{"formula": "ordered In0.25Ga0.75P0.25Sb0.75", "sg": "P3m1", "xc": "PET-OMat-S (machine-learned potential)", "volume [Å³/atom]": 29}
{"formula": "NbCo5", "sg": "Cmmm", "xc": "HSE12s", "remark": "doubtful: the cell isn't fully relaxed", "volume [Å³/atom]": 14}
{"formula": "Mg3Mn3Se4Te2", "sg": "P3m1", "xc": "CHGNet 0.3.0+D3(BJ) (machine-learned potential)", "remark": "not the ground state", "volume [Å³/atom]": 27}
{"formula": "ordered Hg0.75Zn0.25S0.5Te0.5", "sg": "Amm2", "xc": "WC", "volume [Å³/atom]": 28}
{"formula": "Sr2Bi2S5", "sg": "C2/m", "xc": "AM05", "volume [Å³/atom]": 29}
{"formula": "NaCaCdAs", "sg": "F-43m", "xc": "DFT-r2SCAN", "volume [Å³/atom]": 24}
{"formula": "Ti6NbMoC4", "sg": "R3m", "xc": "DFT-r2SCAN", "volume [Å³/atom]": 13}
{"formula": "ordered Ga0.4Al0.6Bi", "sg": "I-4m2", "xc": "r2SCAN+SOC", "volume [Å³/atom]": 32}
{"formula": "antiperovskite rubidium auride oxide", "xc": "DFT-r2SCAN", "volume [Å³/atom]": 34, "experiment": "volume = 33.29 Å³/atom (diffraction)"}
{"formula": "HgGaBr4", "sg": "P-1", "xc": "PET-MAD-S 1.6+D3(BJ) (machine-learned potential)", "volume [Å³/atom]": 31}
{"formula": "Nb3Al5", "sg": "Fmm2", "xc": "SCAN", "volume [Å³/atom]": 17}
{"formula": "ScAgSeTe", "sg": "R-3m", "case": "at 0.5 GPa", "xc": "DFT-r2SCAN", "volume [Å³/atom]": 25}